{"compound": "TaNb₂", "space_group": "Cmmm", "method": "r2SCAN", "mean density of states in a window of roughly ±0.2 eV centred on E_F [states/eV per atom]": 1.400}
{"compound": "CrMoRu6", "space_group": "P-6m2", "system": "+3% uniaxial strain along [11-20], other dimensions held", "method": "PBEsol", "mean density of states in a window of roughly ±0.2 eV centred on E_F [states/eV per atom]": 1.103, "energy relative to the unstrained structure [meV atom⁻¹]": 19.32, "uniaxial stress (tension positive) [GPa]": 14.51}
{"compound": "FePd₆Ni₂", "space_group": "Fmmm", "system": "+2.4% biaxial strain in the (001) plane, other dimensions held", "method": "r2SCAN", "mean density of states in a window of roughly ±0.2 eV centred on E_F [states/eV per atom]": 0.688, "electron spin polarization in an energy window around E_F [%]": -60.78, "maximum site-projected spin moment [μ_B]": 3.465}
{"compound": "Ti2Sn", "space_group": "P63/mmc", "system": "-2.4% biaxial strain in the (10-10) plane", "method": "LDA", "mean density of states in a window of roughly ±0.2 eV centred on E_F [states/eV per atom]": 0.568, "energy relative to the unstrained structure [meV atom⁻¹]": 15.99, "average in-plane normal stress (+ tensile, − compressive) [GPa]": -6.387}
{"compound": "InBiS2", "space_group": "R-3m", "system": "+2.4% biaxial strain in the (0001) plane", "method": "LDA (VWN)", "mean density of states in a window of roughly ±0.2 eV centred on E_F [states/eV per atom]": 0.157, "Fermi-surface average of v_F [10⁵ m/s]": 10.29}
{"compound": "Cd₂SeTe", "space_group": "Pmmn", "method": "r2SCAN", "mean density of states in a window of roughly ±0.2 eV centred on E_F [states/eV per atom]": 0.215}
{"compound": "titanium(III) sulfide", "space_group": "R-3", "system": "-1.5% uniaxial strain along [11-20]", "method": "GFN1-xTB (tight binding)", "remark": "doubtful: it relaxed to a cell whose proportions differ from the given one's by over 8%", "mean density of states in a window of roughly ±0.2 eV centred on E_F [states/eV per atom]": 3.848, "energy relative to the unstrained structure [meV atom⁻¹]": 1.130, "uniaxial stress (tension positive) [GPa]": -1.379}
{"compound": "indium antimonide", "space_group": "R3m", "system": "on the lattice of BiSb", "experiment": "unstrained InSb (F-43m): shear modulus 23 GPa (isotropic average), Poisson's ratio 0.298 (isotropic average of measured elastic constants), longitudinal speed of sound 3.7 km/s; unstrained InSb (zincblende, F-43m): Young's modulus 61.9 GPa (isotropic polycrystal average)", "method": "vdW-DF-C09", "mean density of states in a window of roughly ±0.2 eV centred on E_F [states/eV per atom]": 0.752, "Fermi-surface average of v_F [10⁵ m/s]": 8.631, "G_VRH [GPa]": 11.08, "modulus of elasticity (Hill average) [GPa]": 28.26, "Poisson's ratio (Voigt–Reuss–Hill average)": 0.275, "polycrystalline longitudinal sound velocity [km/s]": 2.453}